Formula & Symmetry & Case & measured & Theory & Remark & Result \\
\hline
LiNbO3-type LiTaO$_3$ & - & hole carriers & - & HSE06 + spin-orbit coupling & - & Seebeck coefficient at 300 K (doping 1e+18 per cm³) 717 μV/K; Seebeck coefficient at 300 K (doping 1e+19 per cm³) 519 μV/K; Seebeck coefficient at 300 K (doping 1e+20 per cm³) 325 μV/K; Seebeck coefficient at 300 K (doping 1e+21 per cm³) 162 μV/K \\
Rb$_2$NaP & P6$_3$/mmc, #194 & at 300 K & - & r2SCAN+rVV10 & - & cubic forces at classical thermal displacements percent of harmonic 23; four phonon percent of heat carrying phonons scattering 12; tunnelling percent of conductivity 11 \\
half-Heusler FeZrTe & - & electrons as charge carriers & - & HSE06 + spin-orbit coupling & - & highest power factor over relaxation time (300 K) 35 ×10¹⁰ W/(m K² s); highest power factor over relaxation time (600 K) 90 ×10¹⁰ W/(m K² s); highest power factor over relaxation time (900 K) 130 ×10¹⁰ W/(m K² s) \\
In$_6$ReO$_{12}$ & R$\bar{3}$, #148 & - & - & r²SCAN & without LO-TO splitting & highest zone-center phonon frequency 782 cm⁻¹ \\
Hf$_2$N$_2$S & Immm, #71 & hole carriers & - & r2SCAN + spin-orbit coupling & - & Seebeck coefficient at 300 K (doping 1e+18 per cm³) 486 μV/K; Seebeck coefficient at 300 K (doping 1e+19 per cm³) 292 μV/K; Seebeck coefficient at 300 K (doping 1e+20 per cm³) 125 μV/K; Seebeck coefficient at 300 K (doping 1e+21 per cm³) 22 μV/K \\
LaCu$_2$ScO$_2$Se$_2$ & P4mm, #99 & - & - & r²SCAN & - & energy above hull 101 meV/atom; cohesive energy 5.39 eV/atom; density 6.30 g/cm³ \\
Ba$_3$Sn$_2$ & P4$_3$2$_1$2, #96 & electrons as charge carriers & - & r2SCAN + spin-orbit coupling & The undoped crystal's own electrons and holes change the coefficient by 10 μV/K or more up to 10¹⁹ per cm³ at 600 K and up to 10²⁰ at 900 K, and the second set's often at heavier doping and lower temperature too. Those values hang on the gap, and on giving electrons and holes the same relaxation time. r2SCAN usually makes a gap too narrow. HSE06 gives these bands a gap of 0.71 eV & Seebeck coefficient at 300 K (doping 1e+18 per cm³) -602 μV/K; Seebeck coefficient at 300 K (doping 1e+19 per cm³) -403 μV/K; Seebeck coefficient at 300 K (doping 1e+20 per cm³) -208 μV/K; Seebeck coefficient at 300 K (doping 1e+21 per cm³) -58 μV/K \\
Zn4MnTe4Se & I-4 & - & - & r2SCAN+rVV10 & - & vibrational free energy (50 K) 24 meV/atom; vibrational free energy (100 K) 18 meV/atom; vibrational free energy (200 K) -7 meV/atom; vibrational free energy (298 K) -44 meV/atom; vibrational free energy (600 K) -199 meV/atom; vibrational free energy (1000 K) -464 meV/atom \\
SnGe$_3$Te$_4$ & R3m, #160 & - & SnGe3Te4 (alloy, R3m): bulk modulus 34 GPa (resonant ultrasound spectroscopy at room temperature) & r2SCAN+rVV10 & - & highest mode slope -6.6 cm-1/GPa; highest mode Gruneisen parameter -1.40; least Gruneisen parameter of modes from 50 cm-1 -1.5; bulk modulus 32 GPa \\
β-CoB$_4$O$_7$ & - & at 300 K & - & r2SCAN+U & - & frequency below which heat is carried in 100 nm grains (50%) 144 cm-1; frequency below which heat is carried in 100 nm grains (90%) 494 cm-1 \\
tetragonal LaOCl & P4/nmm, #129 & - & density 5.41 g/cm³ & r²SCAN & - & energy above hull 0.0 meV/atom; cohesive energy 6.20 eV/atom; density 5.36 g/cm³ \\
SnGeSe$_4$ & P$\bar{4}$2c, #112 & at 300 K & - & r2SCAN+rVV10 & - & lattice thermal conductivity (a) 1.5 W/(m K); lattice thermal conductivity (b) 1.5 W/(m K); lattice thermal conductivity (c) 1.9 W/(m K) \\